PBEsol run on GaSc3InN5 (space group Imm2, #44) (remark: without LO-TO splitting) finished: top zone-centre optical mode = 642 1/cm
PET-OMAD-S (machine-learned potential) run on Sr2Mg2SiGe (space group P4mm, #99), -2.25% uniaxial strain along [110], other dimensions held (remark: without LO-TO splitting) finished: top zone-centre optical mode = 292 1/cm
PBEsol run on In4NAs2Bi (space group P3m1, #156) (remark: without LO-TO splitting) finished: top zone-centre optical mode = 480 1/cm
HSE06+D3 run on Mg2Al2S3Te2 (space group P-3m1), -1.6% biaxial strain in the (0001) plane (remark: without LO-TO splitting) finished: top zone-centre optical mode = 583 1/cm
rVV10 run on SnSeS4 (space group P2/m, #10), at 2 GPa (remark: without LO-TO splitting) finished: top zone-centre optical mode = 325 1/cm
PET-OMat-S (machine-learned potential) run on Y4Au3Li (space group P4/mmm), -1.2% biaxial strain in the (001) plane (remark: without LO-TO splitting) finished: top zone-centre optical mode = 316 1/cm
r²SCAN run on CdHg2ZnS4 (space group P3m1, #156) (remark: without LO-TO splitting) finished: top zone-centre optical mode = 319 1/cm
PBEsol run on MgTiAg4 (space group Cmmm, #65) (remark: without LO-TO splitting) finished: top zone-centre optical mode = 258 1/cm
LDA run on RuCu2Al (space group F-43m, #216) (remark: without LO-TO splitting) finished: top zone-centre optical mode = 330 1/cm
PET-MAD-S 1.6 (machine-learned potential) run on RbK2CuSe2 (space group I4/mmm, #139) (remark: without LO-TO splitting) finished: top zone-centre optical mode = 333 1/cm
LDA run on AgBiF4 (space group P4/mmm, #123) (remark: without LO-TO splitting) finished: top zone-centre optical mode = 373 1/cm
PBEsol run on MgTe (space group F-43m, #216), +6.75% shear strain between [001] and [110] (remark: without LO-TO splitting) finished: top zone-centre optical mode = 239 1/cm [experimental value: unstrained MgTe (phase not stated): zone-centre TO phonon 235 cm⁻¹ (300 K, Raman spectroscopy)]
r²SCAN run on Cu4Ag4Ge (space group I4/mmm) (remark: without LO-TO splitting) finished: top zone-centre optical mode = 191 1/cm
PBEsol run on TaRh2 (space group Cmmm, #65), +0.8% biaxial strain in the (001) plane (remark: without LO-TO splitting) finished: top zone-centre optical mode = 235 1/cm
PBEsol run on CsI2 (space group C2/m, #12), +1% biaxial strain in the (100) plane (remark: without LO-TO splitting) finished: top zone-centre optical mode = 159 1/cm
AM05 run on SrNiH6 (space group R-3m) (remark: without LO-TO splitting) finished: top zone-centre optical mode = 1985 1/cm
r²SCAN run on Mg4P6Sb12S (space group I-43m) (remark: without LO-TO splitting) finished: top zone-centre optical mode = 348 1/cm
vdW-DF3-opt1 run on AlPGeS (space group P3m1, #156), on the lattice of AlPSiS (remark: without LO-TO splitting) finished: top zone-centre optical mode = 452 1/cm
PBEsol run on Zr4SeS (space group P-6m2, #187) (remark: without LO-TO splitting) finished: top zone-centre optical mode = 323 1/cm
r²SCAN run on RuRhAl (space group Cmcm, #63), on the lattice of RuCoAl (remark: without LO-TO splitting) finished: top zone-centre optical mode = 403 1/cm
PBEsol run on AlB3SbAs3 (space group Pm) (remark: without LO-TO splitting) finished: top zone-centre optical mode = 651 1/cm
rev-vdW-DF2 run on SnPtS2Se2 (space group Cm, #8) (remark: without LO-TO splitting) finished: top zone-centre optical mode = 301 1/cm
r²SCAN run on BaSrMg4In2Ga2 (space group Amm2, #38) (remark: without LO-TO splitting) finished: top zone-centre optical mode = 230 1/cm
r²SCAN run on Na3PSe3S (space group R3m, #160) (remark: without LO-TO splitting) finished: top zone-centre optical mode = 529 1/cm
PET-MAD-S 1.6 (machine-learned potential) run on NiSn (space group P6_3/mmc, #194), +1.5% uniaxial strain along [0001], other dimensions held (remark: without LO-TO splitting) finished: top zone-centre optical mode = 243 1/cm
r²SCAN run on In2S3 (space group R-3c, #167) (remark: without LO-TO splitting) finished: top zone-centre optical mode = 341 1/cm [experimental value: In2S3 (beta, I41/amd): highest zone-centre phonon 368 cm⁻¹ (300 K, Raman)]
rVV10 run on Sn4Se5Te3 (space group P3m1, #156) (remark: without LO-TO splitting) finished: top zone-centre optical mode = 174 1/cm
r²SCAN run on TiSiC2 (space group P-4m2, #115), at 10 GPa (remark: without LO-TO splitting) finished: top zone-centre optical mode = 816 1/cm
HSE06 run on Mg2Cd2Hg2TeS5 (space group C2, #5) (remark: without LO-TO splitting) finished: top zone-centre optical mode = 338 1/cm
r²SCAN run on Cs4AuLiAs2 (space group C2/m, #12) (remark: without LO-TO splitting) finished: top zone-centre optical mode = 453 1/cm
HSE06 run on Cd4BeS5 (space group I-4m2) (remark: without LO-TO splitting) finished: top zone-centre optical mode = 513 1/cm
r²SCAN run on CuSnPTe (space group R3m), on the lattice of CuSnAsTe (remark: without LO-TO splitting) finished: top zone-centre optical mode = 307 1/cm